| formula | space group | system | theory | remark | result | experiment |
|---|---|---|---|---|---|---|
| Al2AsP | Cm | -3.6% biaxial strain in the (11-20) plane ({110} of the parent cubic lattice) | PBEsol | - | lattice constant a 6.581 Å; lattice constant b 4.048 Å; lattice constant c 6.583 Å | - |
| Ag2In2TeSe3 | Fmm2 | - | MACE-MPA-0 (machine-learned potential) | - | bulk modulus 39 GPa | - |
| B5P3As2 | Imm2 | S substituting for P (site 2 of 2), 6.67% S | PBEsol | - | calculated widest gap near the Fermi level 0.826 eV; calculated gap between filled and empty levels 0.000 eV | - |
| N2TiZr (110) surface | P4/mmm | 6.7 Å slab | rVV10 | - | density of states within about 0.2 eV of the Fermi level 0.473 states/eV per atom | - |
| B2MoP2Ta2W3 | Pm | - | TPSS | - | density of states within about 0.4 eV of the Fermi level 0.466 states/eV per atom | - |
| AlBN2 | Cm | C substituting for N (site 5 of 6), 1 in 18 | rev-vdW-DF2 | - | largest spin moment on one atom 0.321 μB | - |
| Ge5Si3C2 | Cm | (010) surface, 7.3 Å film | LDA | - | calculated smallest direct gap 0.411 eV | - |
| InGaPAs | R3m | (11-20) surface, 8.3 Å film | PET-OMat-S (machine-learned potential) | - | surface energy 0.55 J/m2 | - |
| Ru | - | (0001) film, about 9 Å thick, with Mo for the outermost Ru | r2SCAN | - | work function 5.04 eV | - |
| C15 HfZn2 | - | zirconium-on-hafnium substitution (Zr_Hf), substituted fraction x = 1/8 | vdW-DF-cx | doubtful: it includes the strain energy of another functional's geometry | substitution energy -0.19 eV | - |
| MgO3Sn2 (010) surface | P2_1/m | 4.0 Å slab | MACE-MPA-0 (machine-learned potential) | - | surface energy 0.27 J/m2 | - |
| CsCl-type RuTi | - | - | r2SCAN | - | density of states within about 0.2 eV of the Fermi level 0.222 states/eV per atom; mean Fermi velocity 7.372 10⁵ m/s | - |
| 1T-Se2Ti | P-3m1 | two-dimensional structure, 1L nanosheet | PBE+D3(BJ) | - | cleavage energy 0.57 J/m2 | - |
| Ge5Si7 | P1 | - | PBEsol | - | lattice constant a 3.915 Å; lattice constant b 6.785 Å; lattice constant c 10.35 Å | - |
| GaIn5Se6 | Cm | two-dimensional structure, 2-layer | r²SCAN+D3(BJ) | - | calculated smallest direct gap 1.518 eV | - |
| HfN4Ti2Zr | I-4m2 | molybdenum-on-titanium substitution (Mo_Ti) (site 1 of 2), substituted fraction x = 1/8 | WC | doubtful: it includes the strain energy of another functional's geometry | substitution energy 2.98 eV | - |
| ScSi2V (100) surface | Pmn2_1 | 3.6 Å slab | WC | doubtful: it includes the strain energy of another functional's geometry | surface energy 1.97 J/m2 | - |
| α-Ga2O3 | R-3c | - | CHGNet 0.3.0+D3(BJ) (machine-learned potential) | - | volume 9.9 Å³/atom | Ga2O3 (C2/m): volume = 10.44 Å³/atom (273 K, diffraction) |
| Bi2SbScTe6 | Cm | - | PET-MAD-S 1.6+D3(BJ) (machine-learned potential) | - | formation energy -0.54 eV/atom | - |
| CaCdZn (010) surface | Ima2 | 8.0 Å slab | PBE | - | work function 2.94 eV | - |
| BiMgSbY | P4/nmm | neutral yttrium-site vacancy (V_Y), 32-atom supercell, referenced to the pure elements | MACE-MPA-0 (machine-learned potential) | - | formation energy 1.59 eV | - |
| HfSi4TiZr2 | Pm | niobium-on-zirconium substitution (Nb_Zr) (site 1 of 2), with 25% niobium | PBE | - | lattice constant a 5.206 Å; lattice constant b 3.748 Å; lattice constant c 6.819 Å; mean distance from the doped site to its 7 nearest neighbours 2.688 Å; change in volume per atom -1.894 % | - |
| SnSi3O8 | P2 | - | rigid-ion Morse (force field) | doubtful: it relaxed to a cell whose proportions differ from the given one's by over 8% | elastic Debye temperature 548.5 K | - |
| MoNbS4 | - | arsenic-on-sulfur substitution (As_S) (next to 2 Mo and 1 Nb) in a sheet, with 12.5% arsenic | PBEsol | doubtful | work function 5.94 eV | - |